First-principles data

At the PBEsol level, Pd3Au3Cu2 in Immm shows an elastic Debye temperature of 266.8 K. At the HSE06 level, a (100) slab of BaPtIn3 intermetallic in P4/nmm (thickness t = 9.6 Å) shows a density of states within about 0.2 eV of the Fermi level of 0.486 states/eV per atom. According to LDA, a Br substitutional on I in AgHgSI in P212121 (1 out of 8) (remark: doubtful: it includes the strain energy of another functional's geometry) has a substitution energy of -0.15 eV. At the PBEsol level, NbV2Cr intermetallic in C2/m shows a volume of 13.7 Å³ per atom. In the lab, undoped K2Ag2GeSe4 (orthorhombic) shows a band gap of 2.0 eV. According to HSE06, Ra substituting for K in K2Ag2GeSe4 in Fddd (1 in 8) has a theoretical widest gap near the Fermi level of 1.405 eV and a theoretical gap between filled and empty levels of 0.000 eV. According to MS-PBEl, Sc substituting for Nb (site 4 of 5) in TaNbC in P3m1 (20% Sc) has a density of states within about 0.4 eV of the Fermi level of 0.467 states/eV per atom. At the LMBJ level, a Na substitutional on K in potassium lithium chromium fluoride (K2LiCrF6) in Fm-3m (1 out of 8) shows a net spin moment of the cell of 12 μB and a largest spin moment on one atom of 2.716 μB. At the r2SCAN level, AgBSe2 in I-42d (remark: doubtful) shows a hole mass (harmonic mean over directions) of 0.380 m_e. At the HSE06 level, a (10-10) thin film of magnesium yttrium nitride (MgY3N) (slab thickness ca. 8 Å, Miller indices {211} referred to the underlying cubic lattice) (remark: doubtful: this k-mesh is coarse for a metal) shows a work function of 2.81 eV. At the HSE06 level, CoVO4 in C2/m shows a theoretical band gap of 3.43 eV. According to PBEsol, Sr4SSe3 in P2/c has a theoretical smallest direct gap of 2.073 eV. At the rVV10 level, Bi substituting for S in 2H-NbS2 in P63/mmc (1 in 16) shows a substitution energy of 2.03 eV. At the r2SCAN level, a Ti substitutional on Sn in A15 V3Sn in Pm-3n (12.5% Ti-doped) shows a lattice constant a of 4.924 Å, a mean distance from the doped site to its 12 nearest neighbours of 2.696 Å and a change in volume per atom of -0.710 %. At the PET-OMat-S (machine-learned potential) level, a neutral vacant Pd site (site 3 of 5) in Pd12CuSn3 intermetallic in P4/mmm (32-atom simulation cell, with respect to the elemental phases) shows a defect formation energy of 1.00 eV. According to HSE12s, a (010) slab of Ta2Rh3 intermetallic in Fdd2 (thickness t = 13.1 Å) has a theoretical band gap of 0.00 eV. According to PBEsol, Ag substituting for Pt (site 2 of 3) in Ti4CoPt3Si4 in Pm (1 in 6) has a density of states within about 0.4 eV of the Fermi level of 0.546 states/eV per atom. At the vdW-DF-C09 level, a (010) slab of HfAu5 intermetallic in Cmmm (thickness t = 6.0 Å) shows a theoretical band gap of 0.00 eV. At the PBEsol level, a (100) slab of manganese boride (Mn3B4) in Immm (thickness t = 7.3 Å) shows a mean distance to the nearest neighbour of 1.888 Å, a distance between the film's outermost nuclei of 6.068 Å and a shortest distance between two atoms of 1.684 Å. According to LDA, the (110) surface of Y4CoAg in C2/c (13.5 Å film) (remark: doubtful: it includes the strain energy of another functional's geometry) has a surface energy of 0.99 J/m². At the vdW-DF level, LaAu4 intermetallic in I4/mmm shows a volume of 23.3 Å³ per atom. According to PBEsol, a Fe substitutional on Co in ScCoIn5 intermetallic in P4/mmm (1 out of 4) has a density of states within about 0.4 eV of the Fermi level of 0.451 states/eV per atom, a spin polarisation near the Fermi level of -6.94 %, a net spin moment of the cell of 0.405 μB and a largest spin moment on one atom of 0.748 μB. At the PBEsol+DMFT level, CrCoB in Fmmm shows a largest lasting moment of a d shell in the paramagnet of 0.350 μB, a largest instantaneous moment of a d shell of 1.913 μB and a mass enhancement of the quasiparticles of 1.469. At the LDA level, Te substituting for I (5-fold site) in Li2MgI4 in Cmmm (1 in 16) shows a net spin moment of the cell of 1 μB and a largest spin moment on one atom of 0.588 μB. In experiments on Cu4O3 (I41/amd), the ordered moment is 0.46 μB (for Cu, on Cu²⁺, the only magnetic site, by neutron diffraction, on a natural single crystal). According to HSEsol, paramelaconite (Cu4O3) has a density of states within about 0.4 eV of the Fermi level of 0.000 states/eV per atom and a largest spin moment on one atom of 0.715 μB.